Relaxed structures from a DFT study of Pb on Cd's site in CdTe (F-43m)

They can include metastable forms and reference structures, such as a clean host or a free molecule. Learned potentials proposed many of the starting structures, and made any amorphous part.

A periodic cell (Cd26PbTe27), relaxed in HSE06:
54
Lattice="9.7754 0 -9.7754 0 9.7754 -9.7754 9.7754 9.7754 0" pbc="T T T"
Te 11.425 11.46 -17.925
Te 14.642 14.62 -17.942
Te 17.697 17.809 -17.67
Cd 9.773 6.499 -16.245
Te 11.405 8.166 -14.679
Te 14.667 11.382 -14.704
Te 11.418 14.616 -14.722
Te 17.924 14.625 -14.661
Te 14.666 17.873 -14.673
Te 8.138 11.437 -14.633
Cd 13.054 13.031 -13.073
Cd 9.841 16.268 -13.086
Cd 6.547 6.513 -13.045
Cd 13.055 6.588 -13.034
Cd 9.782 9.796 -13.038
Cd 16.312 9.822 -13.044
Te 11.672 17.801 -11.632
Te 17.86 11.543 -11.458
Te 11.417 4.934 -11.416
Te 8.151 8.149 -11.421
Te 14.691 8.18 -11.394
Te 4.929 11.428 -11.416
Te 11.416 11.417 -11.42
Te 14.694 14.627 -11.443
Te 8.186 14.727 -11.379
Cd 3.333 6.481 -9.806
Cd 9.774 6.547 -9.772
Cd 6.53 9.781 -9.782
Cd 13.037 9.802 -9.778
Cd 9.787 13.042 -9.781
Pb 9.731 19.336 -9.828
Cd 6.492 3.306 -9.728
Cd 16.257 6.517 -9.746
Te 4.901 8.139 -8.165
Te 11.418 8.152 -8.152
Te 8.16 11.403 -8.159
Te 11.395 14.708 -8.174
Te 8.138 4.925 -8.136
Te 14.632 11.436 -8.132
Cd 3.26 9.784 -6.561
Cd 3.239 3.333 -6.523
Cd 9.738 3.263 -6.537
Cd 13.042 6.506 -6.548
Cd 6.519 6.563 -6.48
Cd 9.787 9.786 -6.522
Cd 6.524 13.039 -6.536
Cd 6.423 0.091 -6.417
Te 4.888 4.914 -4.874
Te 8.179 8.159 -4.868
Te 11.416 11.425 -4.911
Cd 3.369 0.084 -3.356
Cd 0.05 3.301 -3.27
Cd 6.552 3.343 -3.225
Cd 3.256 3.275 -0.055

A periodic cell (Cd26PbTe27, charge +2), relaxed in DD-RSH-CAM:
54
Lattice="9.7754 0 -9.7754 0 9.7754 -9.7754 9.7754 9.7754 0" pbc="T T T"
Te 11.458 11.444 -17.861
Te 14.681 14.674 -17.899
Te 17.913 17.896 -17.915
Te 14.669 11.43 -14.658
Te 11.428 14.67 -14.65
Te 17.902 14.671 -14.674
Te 14.663 17.904 -14.664
Te 11.402 8.146 -14.632
Te 8.154 11.388 -14.646
Cd 6.528 6.539 -13.021
Cd 9.774 9.781 -13.002
Cd 13.014 13.023 -13.007
Te 17.872 11.431 -11.459
Te 11.391 4.899 -11.393
Te 8.142 8.144 -11.405
Te 14.631 8.142 -11.402
Te 4.9 11.391 -11.39
Te 11.399 11.397 -11.4
Te 8.148 14.626 -11.404
Te 14.648 14.672 -11.425
Te 11.413 17.898 -11.415
Pb 9.782 0.051 -9.769
Cd 9.774 6.558 -9.776
Cd 6.544 9.781 -9.773
Cd 13.004 9.78 -9.772
Cd 9.776 13.015 -9.772
Cd 6.453 3.324 -9.71
Cd 3.303 6.477 -9.691
Te 8.155 4.898 -8.162
Te 14.648 11.389 -8.16
Te 4.914 8.146 -8.146
Te 11.403 8.141 -8.146
Te 8.15 11.395 -8.149
Te 11.401 14.63 -8.148
Cd 6.468 0.069 -6.469
Cd 3.268 3.255 -6.511
Cd 0.083 6.476 -6.469
Cd 6.509 6.496 -6.511
Cd 13.024 6.542 -6.528
Cd 9.776 9.777 -6.542
Cd 6.544 13.025 -6.537
Cd 9.697 3.332 -6.446
Cd 3.323 9.693 -6.447
Te 4.886 4.869 -4.889
Te 8.149 8.137 -4.917
Te 11.395 11.388 -4.907
Cd 3.311 0.072 -3.308
Cd 0.075 3.325 -3.324
Cd 6.505 3.254 -3.265
Cd 3.266 6.496 -3.266
Cd 9.698 6.473 -3.299
Cd 6.458 9.683 -3.319
Cd 3.324 3.333 -0.066
Cd 6.476 6.477 -0.085

A periodic cell (Cd26PbTe27, charge +1, net moment 1 μB), relaxed in DD-RSH-CAM:
54
Lattice="9.7754 0 -9.7754 0 9.7754 -9.7754 9.7754 9.7754 0" pbc="T T T"
Te 14.67 14.663 -17.904
Te 11.496 11.503 -17.828
Te 17.838 17.842 -17.835
Te 8.148 11.394 -14.651
Te 14.666 11.414 -14.661
Te 11.421 14.661 -14.658
Te 17.905 14.663 -14.668
Te 14.662 17.898 -14.664
Te 11.403 8.142 -14.648
Cd 6.527 6.531 -13.024
Cd 9.776 9.78 -13.017
Cd 13.024 13.027 -13.021
Te 17.833 11.5 -11.495
Te 11.493 17.841 -11.489
Te 11.4 4.897 -11.401
Te 8.144 8.145 -11.404
Te 14.65 8.14 -11.403
Te 4.897 11.396 -11.399
Te 11.402 11.397 -11.401
Te 8.148 14.646 -11.402
Te 14.657 14.663 -11.423
Pb 9.779 0.015 -9.773
Cd 9.774 6.542 -9.775
Cd 6.53 9.781 -9.771
Cd 13.02 9.778 -9.774
Cd 9.776 13.026 -9.773
Cd 6.466 3.312 -9.73
Cd 3.297 6.484 -9.731
Te 8.147 4.896 -8.152
Te 14.651 11.394 -8.152
Te 4.899 8.142 -8.146
Te 11.402 8.142 -8.147
Te 8.149 11.396 -8.147
Te 11.402 14.647 -8.149
Cd 6.471 0.044 -6.47
Cd 3.26 3.26 -6.516
Cd 9.724 3.314 -6.465
Cd 0.044 6.484 -6.478
Cd 6.511 6.51 -6.51
Cd 13.025 6.53 -6.525
Cd 3.3 9.732 -6.473
Cd 9.775 9.777 -6.528
Cd 6.53 13.028 -6.526
Te 4.886 4.873 -4.889
Te 8.148 8.138 -4.899
Te 11.401 11.393 -4.9
Cd 3.307 0.045 -3.304
Cd 0.049 3.312 -3.308
Cd 6.514 3.261 -3.258
Cd 3.266 6.511 -3.264
Cd 9.736 6.484 -3.29
Cd 6.481 9.729 -3.294
Cd 3.309 3.316 -0.045
Cd 6.484 6.486 -0.041

A periodic cell (Cd26PbTe27), relaxed in DD-RSH-CAM:
54
Lattice="9.7754 0 -9.7754 0 9.7754 -9.7754 9.7754 9.7754 0" pbc="T T T"
Te 11.425 11.46 -17.925
Te 14.642 14.62 -17.942
Te 17.697 17.809 -17.67
Cd 9.773 6.499 -16.245
Te 11.405 8.166 -14.679
Te 14.667 11.382 -14.704
Te 11.418 14.616 -14.722
Te 17.924 14.625 -14.661
Te 14.666 17.873 -14.673
Te 8.138 11.437 -14.633
Cd 13.054 13.031 -13.073
Cd 9.841 16.268 -13.086
Cd 6.547 6.513 -13.045
Cd 13.055 6.588 -13.034
Cd 9.782 9.796 -13.038
Cd 16.312 9.822 -13.044
Te 11.672 17.801 -11.632
Te 17.86 11.543 -11.458
Te 11.417 4.934 -11.416
Te 8.151 8.149 -11.421
Te 14.691 8.18 -11.394
Te 4.929 11.428 -11.416
Te 11.416 11.417 -11.42
Te 14.694 14.627 -11.443
Te 8.186 14.727 -11.379
Cd 3.333 6.481 -9.806
Cd 9.774 6.547 -9.772
Cd 6.53 9.781 -9.782
Cd 13.037 9.802 -9.778
Cd 9.787 13.042 -9.781
Pb 9.731 19.336 -9.828
Cd 6.492 3.306 -9.728
Cd 16.257 6.517 -9.746
Te 4.901 8.139 -8.165
Te 11.418 8.152 -8.152
Te 8.16 11.403 -8.159
Te 11.395 14.708 -8.174
Te 8.138 4.925 -8.136
Te 14.632 11.436 -8.132
Cd 3.26 9.784 -6.561
Cd 3.239 3.333 -6.523
Cd 9.738 3.263 -6.537
Cd 13.042 6.506 -6.548
Cd 6.519 6.563 -6.48
Cd 9.787 9.786 -6.522
Cd 6.524 13.039 -6.536
Cd 6.423 0.091 -6.417
Te 4.888 4.914 -4.874
Te 8.179 8.159 -4.868
Te 11.416 11.425 -4.911
Cd 3.369 0.084 -3.356
Cd 0.05 3.301 -3.27
Cd 6.552 3.343 -3.225
Cd 3.256 3.275 -0.055

A periodic cell (Cd26PbTe27), relaxed in HSE06:
54
Lattice="9.7754 0 -9.7754 0 9.7754 -9.7754 9.7754 9.7754 0" pbc="T T T"
Cd 16.263 16.258 -19.524
Te 11.437 11.492 -17.899
Te 14.648 14.619 -17.906
Te 17.718 17.777 -17.687
Cd 13.013 9.799 -16.317
Cd 9.78 6.478 -16.237
Te 11.415 8.14 -14.67
Te 14.665 11.36 -14.664
Te 11.415 14.617 -14.68
Te 14.671 17.866 -14.659
Te 8.153 11.394 -14.632
Te 17.914 14.623 -14.643
Cd 9.81 16.264 -13.055
Cd 6.541 6.51 -13.012
Cd 9.794 9.762 -13.019
Cd 16.327 9.811 -13
Cd 13.052 13.014 -13.048
Cd 6.55 13.054 -13.004
Te 11.651 17.777 -11.606
Te 11.432 4.91 -11.414
Te 8.159 8.127 -11.39
Te 14.694 8.143 -11.393
Te 4.922 11.396 -11.4
Te 11.414 11.39 -11.398
Te 17.879 11.541 -11.445
Te 14.686 14.62 -11.417
Te 8.171 14.678 -11.382
Cd 3.318 6.47 -9.773
Cd 9.782 6.501 -9.762
Cd 6.525 9.757 -9.756
Cd 13.039 9.762 -9.775
Cd 9.785 13.026 -9.765
Pb 9.762 19.371 -9.801
Cd 6.489 3.296 -9.719
Te 8.132 4.906 -8.117
Te 4.882 8.133 -8.135
Te 11.406 8.129 -8.143
Te 8.153 11.385 -8.139
Te 14.645 11.398 -8.135
Te 11.403 14.671 -8.149
Cd 3.247 3.275 -6.519
Cd 9.741 3.275 -6.493
Cd 6.506 6.542 -6.474
Cd 13.026 6.505 -6.521
Cd 9.773 9.759 -6.509
Cd 6.512 13.01 -6.5
Cd 6.442 0.054 -6.426
Te 4.895 4.862 -4.875
Te 8.158 8.139 -4.853
Te 11.411 11.394 -4.899
Cd 3.356 0.055 -3.337
Cd 0.055 3.3 -3.28
Cd 3.295 6.546 -3.268
Cd 3.291 3.283 -0.038

A periodic cell (Cd26PbTe27), relaxed in DD-RSH-CAM:
54
Lattice="9.7754 0 -9.7754 0 9.7754 -9.7754 9.7754 9.7754 0" pbc="T T T"
Cd 16.263 16.258 -19.519
Te 11.417 11.487 -17.921
Te 14.646 14.614 -17.904
Te 17.71 17.781 -17.677
Cd 13 9.807 -16.33
Cd 9.778 6.477 -16.235
Te 11.416 8.143 -14.674
Te 14.664 11.349 -14.666
Te 11.413 14.611 -14.684
Te 14.672 17.859 -14.66
Te 8.154 11.394 -14.628
Te 17.912 14.619 -14.644
Cd 13.055 13.009 -13.054
Cd 9.815 16.264 -13.054
Cd 6.544 6.508 -13.008
Cd 9.797 9.759 -13.018
Cd 16.339 9.821 -12.988
Cd 6.554 13.056 -12.999
Te 11.667 17.777 -11.616
Te 11.437 4.919 -11.418
Te 8.161 8.127 -11.389
Te 14.7 8.147 -11.393
Te 4.927 11.396 -11.398
Te 11.415 11.392 -11.399
Te 17.894 11.546 -11.429
Te 14.687 14.615 -11.42
Te 8.175 14.684 -11.378
Cd 3.321 6.466 -9.775
Cd 9.782 6.498 -9.761
Cd 6.526 9.754 -9.753
Cd 13.038 9.76 -9.778
Cd 9.785 13.024 -9.766
Pb 9.761 19.352 -9.811
Cd 6.487 3.297 -9.712
Te 11.4 14.674 -8.151
Te 8.127 4.914 -8.112
Te 4.878 8.134 -8.133
Te 11.405 8.129 -8.144
Te 8.152 11.385 -8.139
Te 14.639 11.398 -8.135
Cd 3.242 3.277 -6.52
Cd 9.735 3.272 -6.496
Cd 6.502 6.549 -6.466
Cd 13.021 6.502 -6.523
Cd 9.769 9.757 -6.509
Cd 6.507 13.004 -6.497
Cd 6.434 0.061 -6.42
Te 4.895 4.859 -4.873
Te 11.408 11.394 -4.902
Te 8.159 8.142 -4.845
Cd 3.365 0.062 -3.346
Cd 0.061 3.303 -3.28
Cd 3.301 6.552 -3.272
Cd 3.29 3.283 -0.043
